Computed values

Formula; Symmetry; System; observed; Theory; Remark; Result
anatase (TiO2); -; ε_biax = +3% in the (110) plane; unstrained TiO2 (I41/amd): volume = 11.17 Å³/atom (diffraction); GFN1-xTB (tight binding); -; V/N 11 Å^3/atom
fluorite-type PbF2; -; -; band gap = 5.84 eV (298 K, reflectance); GW (G0W0 from PBE); -; calculated bandgap 6.2 eV
hexagonal Li3Sb; -; -; band gap = 1.0 eV (α, Na3As type, thermal gap, approximate); GW (G0W0 from PBEsol); -; calculated bandgap 1.1 eV
tetragonal RuMoCu2; P4/mmm, no. 123; -; -; DFT (PBEsol); -; electrical resistivity at 300 K 16 μΩ·cm
tetragonal Zn2SSe; P-4m2, no. 115; ε_biax = +1.5% in the (001) plane; -; DFT (LDA); -; calculated bandgap 1.4 eV
SrCd2Ge2; I4/mmm; -; -; DFT (r2SCAN); -; N(E) within ~0.2 eV of EF 0.379 states/eV per atom
matlockite-type BaFCl; -; -; -; DFT (PBEsol); without LO-TO splitting; ω_max(Γ) 284 cm⁻¹
fluorite-type SrF2; -; at 15 GPa; SrF2 (Fm-3m) at ambient pressure: thermal conductivity = 0.1 W/(cm K); PET-OMAD-S (machine-learned potential); -; "κl,avg (300 K) 28.52 W/m-K; Tr(κL)/3 at 300 K with zero isotopic mass variance 28.66 W/m-K"
rock-salt ScAs; Fm-3m; -; -; DFT (r2SCAN); -; compression modulus 92 GPa
trigonal Cd2CaP2; P-3m1, no. 164; -; band gap = 1.58 eV (powder, photoluminescence); HSE06@PBE; -; calculated bandgap 1.7 eV
orthorhombic NbTaCN; Pmm2, no. 25; -; -; DFT (r2SCAN); -; "N(E) within ~0.2 eV of EF 0.523 states/eV per atom; mean Fermi velocity ⟨vF⟩ 3.765 10⁵ m/s; isotropically averaged Drude plasma energy 4.590 eV; product of resistivity and electron mean free path, averaged over directions 10.21 10⁻¹⁶ Ω m²"
rhombohedral NbKO3; -; -; -; HSE06@PBE; -; calculated bandgap 4.0 eV
alpha-quartz SiO2; P3_121, no. 152; ε_biax = +1% in the (0001) plane; unstrained SiO2 (P3221): volume = 12.56 Å³/atom (diffraction); DFT (PBE); -; V/N 14 Å^3/atom
TaNbN; P4/nmm; -; -; DFT (r2SCAN); -; compression modulus 270 GPa
tetragonal AuAgMg2Sb2; P-4m2, no. 115; -; -; DFT (PBEsol); -; "crystal density 7.351 g/cm3; mean nearest-neighbour distance 2.773 Å; average bond length from Ag to its 8 closest atoms 2.806 Å; average bond length from Au to its 8 closest atoms 2.790 Å"
trigonal Al2PSb; P3m1, no. 156; -; -; r2SCAN+D4; -; directionally averaged hole effective mass (harmonic mean) 0.281 m_e
cubic perovskite HgCsF3; Pm-3m, no. 221; -; -; DFT (PBEsol); -; wavenumber of the lowest-lying optical phonon at the Brillouin zone centre (negative if imaginary) 57.65 cm⁻¹
rock-salt ScSb; Fm-3m, no. 225; -; volume = 24.87 Å³/atom (diffraction); PET-OMat-S (machine-learned potential); -; V/N 26 Å^3/atom
tetragonal SrBa; P4/mmm, no. 123; -; -; PET-OMAD-S (machine-learned potential); -; V/N 56 Å^3/atom
tetragonal Mg4Sc; I4/m, no. 87; -; -; vdW-DF-C09; -; N(E) within ~0.2 eV of EF 0.777 states/eV per atom
rhombohedral BiAgS2; R-3m, no. 166; -; BiAgS2 (phase not stated): band gap = 0.9 eV (reflectivity); DFT (LDA); -; calculated bandgap 0.3 eV
K4Mg4Sb3P; I4mm; -; -; rev-vdW-DF2; doubtful; directionally averaged hole effective mass (harmonic mean) 0.511 m_e
B1 CaSe; -; +2% uniaxial deformation along [001]; -; MACE-MPA-0+D3(BJ) (machine-learned potential); -; V/N 26 Å^3/atom
TlBiS2; R-3m; -; volume = 26.59 Å³/atom (295 K, diffraction); DFT (PBE); -; V/N 28 Å^3/atom